Simulation summary

PET-OMat-S (machine-learned potential) run on Sr2CoAg (space group P4/mmm) (remark: without LO-TO splitting) finished: top optical phonon = 124 cm⁻¹
PET-OMat-S+D3(BJ) (machine-learned potential) run on Bi4Se3Te3, sheet, on the lattice of Bi4S3Te3 (remark: without LO-TO splitting) finished: top optical phonon = 183 cm⁻¹
PBEsol run on Sr2ScTaO6 (space group Amm2) (remark: without LO-TO splitting) finished: top optical phonon = 800 cm⁻¹
PET-OMat-S (machine-learned potential) run on TaSi4C5 (space group R3m) (remark: without LO-TO splitting) finished: top optical phonon = 852 cm⁻¹
PBEsol run on wurtzite AlSb (space group P63mc), +2.4% biaxial strain in the (0001) plane, other dimensions held (remark: without LO-TO splitting) finished: top optical phonon = 305 cm⁻¹ [measured: unstrained AlSb (F-43m): highest zone-centre phonon = 319 cm⁻¹ (infrared reststrahlen reflectivity)]
SevenNet-l3i5 (machine-learned potential) run on Mn3Co (space group Cmmm) (remark: without LO-TO splitting) finished: top optical phonon = 342 cm⁻¹
PET-OMat-S (machine-learned potential) run on fluorite-type cobalt disilicide, (001) biaxial strain, ε = -2% (remark: without LO-TO splitting) finished: top optical phonon = 342 cm⁻¹
PBE+D3(BJ) run on HfSnS2Se2 (space group P2/m) (remark: without LO-TO splitting) finished: top optical phonon = 303 cm⁻¹
PBE run on MgZnO2 (space group Cmmm), +0.8% biaxial strain in the (001) plane (remark: without LO-TO splitting) finished: top optical phonon = 569 cm⁻¹
PBEsol run on CeMg2Si2-type BaPd2As2 (remark: without LO-TO splitting) finished: top optical phonon = 221 cm⁻¹
r2SCAN run on zirconium disulphide, two-dimensional structure, under an in-plane biaxial strain of -1.5% (remark: without LO-TO splitting) finished: top optical phonon = 360 cm⁻¹
EAM (force field) run on WPt (space group P4/mmm), uniaxial [110] strain of -3% (remark: without LO-TO splitting) finished: top optical phonon = 150 cm⁻¹
PBE run on zinc-blende cadmium monosulfide, (111) biaxial strain, ε_∥ = +1.5%, ε_⊥ = 0 (remark: without LO-TO splitting) finished: top optical phonon = 206 cm⁻¹ [measured: CdS (F-43m): highest zone-centre phonon = 246 cm⁻¹ (film, 4.1 nm, 100 K, in situ resonant Raman)]
CHGNet 0.3.0 (machine-learned potential) run on BiInSe3, sheet, -0.8% biaxial strain in its plane (remark: without LO-TO splitting) finished: top optical phonon = 150 cm⁻¹
MACE-MPA-0 (machine-learned potential) run on Ca3Zn2O5 (space group R-3m) (remark: without LO-TO splitting) finished: top optical phonon = 528 cm⁻¹
r2SCAN run on ordered AlSe0.5S0.5, two-dimensional structure (remark: without LO-TO splitting) finished: top optical phonon = 480 cm⁻¹
PBEsol run on Ni2PdSn (space group Fm-3m) (remark: without LO-TO splitting) finished: top optical phonon = 225 cm⁻¹
PBEsol run on lithium hexafluoroplatinate(IV) (space group P4_2/mnm), (001) biaxial strain, ε = +2% (remark: without LO-TO splitting) finished: top optical phonon = 621 cm⁻¹
PBE run on SnPtSe4, two-dimensional structure, in-plane uniaxial ε = +2.4%, ⊥ shortest lattice translation, other dimensions kept constant (remark: without LO-TO splitting) finished: top optical phonon = 224 cm⁻¹
SevenNet-l3i5 (machine-learned potential) run on niobium(IV) sulfide, two-dimensional structure, fixed NbSe2 cell (remark: without LO-TO splitting) finished: top optical phonon = 333 cm⁻¹
PBEsol run on CdCl2, sheet, +3% uniaxial strain in its plane, at right angles to a shortest lattice vector, other dimensions held (remark: without LO-TO splitting) finished: top optical phonon = 227 cm⁻¹
LDA run on nickelous chloride, two-dimensional structure (remark: without LO-TO splitting) finished: top optical phonon = 275 cm⁻¹
PBEsol+D3 run on Si5C3 (space group P-43m) (remark: without LO-TO splitting) finished: top optical phonon = 672 cm⁻¹
r2SCAN run on IrO2 (space group P42/mnm) (remark: without LO-TO splitting) finished: top optical phonon = 754 cm⁻¹ [measured: highest zone-centre phonon = 752 cm⁻¹ (rutile, A1g, highest of Raman-active modes only, Raman scattering)]
PET-MAD-S 1.6+D3(BJ) (machine-learned potential) run on In7GaTeSe7 (space group P3m1) (remark: without LO-TO splitting) finished: top optical phonon = 255 cm⁻¹
PBE+D3(BJ) run on SbGaNAs (space group Pmm2) (remark: without LO-TO splitting) finished: top optical phonon = 433 cm⁻¹
PBEsol run on MgO (space group P63/mmc) (remark: without LO-TO splitting) finished: top optical phonon = 671 cm⁻¹ [measured: MgO (rocksalt, Fm-3m): highest zone-centre phonon = 396 cm⁻¹ (single crystal, 300 K, infrared spectroscopic ellipsometry)]
LDA run on SiGe (space group P63mc), -1.5% biaxial strain in the (0001) plane (remark: without LO-TO splitting) finished: top optical phonon = 511 cm⁻¹ [measured: Si0.5Ge0.5 (diamond-type random alloy, Fd-3m): highest zone-centre phonon = 490 cm⁻¹ (film, 300 K, Raman scattering)]
PBE run on rutile-type ZrO2 (space group P42/mnm) (remark: without LO-TO splitting) finished: top optical phonon = 749 cm⁻¹ [measured: ZrO2 (monoclinic, P21/c): highest zone-centre phonon = 757 cm⁻¹ (highest Raman-active mode, Raman spectroscopy)]
PET-OMat-S+D3(BJ) (machine-learned potential) run on ordered AlP0.5As0.5 (space group Pm) (remark: without LO-TO splitting) finished: top optical phonon = 437 cm⁻¹
PET-OMat-S (machine-learned potential) run on Cd2ZnS2Se (space group I-4m2), (001) biaxial strain, ε = +0.5% (remark: without LO-TO splitting) finished: top optical phonon = 278 cm⁻¹
PBE run on C11b HfPd2, (001) biaxial strain, ε_∥ = +2.4%, ε_⊥ = 0 (remark: without LO-TO splitting) finished: top optical phonon = 175 cm⁻¹